In31RuTe16S32 in Cm, monoclinic by r²SCAN+rVV10 (remark: the magnetic order is undecided) → largest atomic moment 0.47 μB, magnetisation 0.00 T, lead of parallel spins over the best other order 0.0 meV per magnetic atom
YCrB4 in Pbam, orthorhombic by r2SCAN → largest atomic moment 1.66 μB, magnetisation 0.00 T, size of the spin polarisation at Fermi level 0.00 %, lead of parallel spins over the best other order -224 meV per magnetic atom
ZrMnGe in Pnma, orthorhombic by r2SCAN → largest atomic moment 3.47 μB, magnetisation 0.00 T, size of the spin polarisation at Fermi level 0.00 %, lead of parallel spins over the best other order -47 meV per magnetic atom
Mn5Ga3 in Cmmm, orthorhombic by r2SCAN → largest atomic moment 3.54 μB, magnetisation 0.00 T, size of the spin polarisation at Fermi level 0.00 %, lead of parallel spins over the best other order -62 meV per magnetic atom
SrFeIrO6 in C2, monoclinic by r2SCAN → largest atomic moment 3.12 μB, magnetisation 0.67 T
GdHfRh2 in P4/mmm, tetragonal by r2SCAN (remark: the magnetic order is undecided) → largest atomic moment 7.13 μB, magnetisation 1.13 T, size of the spin polarisation at Fermi level 22 %, lead of parallel spins over the best other order 4 meV per magnetic atom
Zn4Fe4Rh3TiO16 in C2/c, monoclinic by HSE06 → largest atomic moment 4.05 μB, magnetisation 0.04 T, lead of parallel spins over the best other order -2 meV per magnetic atom
Fe7Co24Sb in Pm-3m, cubic by r2SCAN → largest atomic moment 2.97 μB, magnetisation 1.99 T, size of the spin polarisation at Fermi level 54 %, lead of parallel spins over the best other order 140 meV per magnetic atom
Ce3CuSi2 in Pnma, orthorhombic by r²SCAN+rVV10 (remark: the magnetic order is undecided) → largest atomic moment 0.80 μB, magnetisation 0.14 T, size of the spin polarisation at Fermi level 49 %, lead of parallel spins over the best other order 0.0 meV per magnetic atom
Mg2CoV2O8 in Cmce, orthorhombic by r²SCAN+U (remark: the magnetic order is undecided) → largest atomic moment 2.59 μB, magnetisation 0.24 T, lead of parallel spins over the best other order 0.0 meV per magnetic atom
CaMn2Ge2 in I4/mmm by r2SCAN → largest atomic moment 3.68 μB, magnetisation 0.00 T, size of the spin polarisation at Fermi level 0.00 %, lead of parallel spins over the best other order -185 meV per magnetic atom; vs lab value: ordered moment = 2.67 μB (for Mn, 2 K, neutron powder diffraction)
BiCd3O6 in R-3 by r2SCAN → largest atomic moment 0.16 μB, magnetisation 0.08 T, size of the spin polarisation at Fermi level 100 %, lead of parallel spins over the best other order 11 meV per magnetic atom
Nd8YCr7O24 in P-1, triclinic by HSE06 (remark: 4f moments left out) → largest atomic moment 2.44 μB, magnetisation 0.07 T, lead of parallel spins over the best other order -32 meV per magnetic atom
BaCrF4 in I4/mcm, tetragonal by PBEsol → largest atomic moment 2.92 μB, magnetisation 0.00 T, lead of parallel spins over the best other order -6 meV per magnetic atom
Ca12V7MoO32 in P1, triclinic by r2SCAN (remark: the magnetic order is undecided) → largest atomic moment 0.40 μB, magnetisation 0.02 T, lead of parallel spins over the best other order 0.0 meV per magnetic atom
Ni8MnRh15O32 in P1 by HSE06 (remark: the magnetic order is undecided) → largest atomic moment 3.35 μB, magnetisation 0.08 T, lead of parallel spins over the best other order -10 meV per magnetic atom
Hg7Cd8ReTe8S8 in P1, triclinic by r²SCAN+rVV10 → largest atomic moment 1.43 μB, magnetisation 0.04 T
spinel cobalt orthotitanate in Fd-3m, cubic by r2SCAN → largest atomic moment 2.56 μB, magnetisation 0.94 T, lead of parallel spins over the best other order 6 meV per magnetic atom; vs lab value: Co2TiO4 (alloy, Fd-3m): ordered moment = 2.11 μB (for Co, 1.6 K, neutron powder diffraction)
Fe2CoAl in F-43m by r2SCAN → largest atomic moment 2.76 μB, magnetisation 1.54 T, size of the spin polarisation at Fermi level 56 %, lead of parallel spins over the best other order 100 meV per magnetic atom
DyFe5B2 in Immm, orthorhombic by r2SCAN (remark: 4f moments left out) → largest atomic moment 2.35 μB, magnetisation 1.32 T, size of the spin polarisation at Fermi level 6 %, lead of parallel spins over the best other order 130 meV per magnetic atom
Cr8Rh in I4/mmm, tetragonal by r2SCAN → largest atomic moment 2.61 μB, magnetisation 0.00 T, size of the spin polarisation at Fermi level 0.00 %, lead of parallel spins over the best other order -301 meV per magnetic atom
Mn5As4 in Cmc21 by r2SCAN → largest atomic moment 3.99 μB, magnetisation 0.28 T, size of the spin polarisation at Fermi level 7 %, lead of parallel spins over the best other order -107 meV per magnetic atom
Ba4Sn11OsO16 in P1 by r2SCAN (remark: the magnetic order is undecided) → largest atomic moment 0.81 μB, magnetisation 0.04 T, lead of parallel spins over the best other order 0.0 meV per magnetic atom
Fe7Al in P4/mmm by r2SCAN → largest atomic moment 2.79 μB, magnetisation 2.17 T, size of the spin polarisation at Fermi level 37 %, lead of parallel spins over the best other order 94 meV per magnetic atom
MgMnB2O5 in P-1, triclinic by r²SCAN+U → largest atomic moment 4.14 μB, magnetisation 0.00 T, lead of parallel spins over the best other order -14 meV per magnetic atom
Ba2GeN in Pnma, orthorhombic by r²SCAN+rVV10 (remark: the magnetic order is undecided) → largest atomic moment 0.07 μB, magnetisation 0.04 T, size of the spin polarisation at Fermi level 20 %
IrMoSb4C6O6F26 in P1, triclinic by r²SCAN+rVV10 (remark: the magnetic order is undecided) → largest atomic moment 0.41 μB, magnetisation 0.02 T, lead of parallel spins over the best other order 0.0 meV per magnetic atom
Ta4Nb3V in P4/mmm, tetragonal by r2SCAN → largest atomic moment 1.54 μB, magnetisation 0.00 T, size of the spin polarisation at Fermi level 0.00 %, lead of parallel spins over the best other order -98 meV per magnetic atom
triclinic Mn4Al11 by r2SCAN → largest atomic moment 2.62 μB, magnetisation 0.12 T, size of the spin polarisation at Fermi level 10 %
Bi5Ir2O12 in C2/m, monoclinic by r²SCAN+rVV10 → largest atomic moment 0.23 μB, magnetisation 0.00 T, size of the spin polarisation at Fermi level 0.00 %, lead of parallel spins over the best other order -5 meV per magnetic atom
chromium oxybromide in Pmmn, orthorhombic by r²SCAN+rVV10 (remark: the magnetic order is undecided) → largest atomic moment 2.44 μB, magnetisation 0.67 T, lead of parallel spins over the best other order 0.0 meV per magnetic atom
Bi3MnNb12O36 in P1, triclinic by r2SCAN (remark: the magnetic order is undecided) → largest atomic moment 3.26 μB, magnetisation 0.07 T, lead of parallel spins over the best other order 0.0 meV per magnetic atom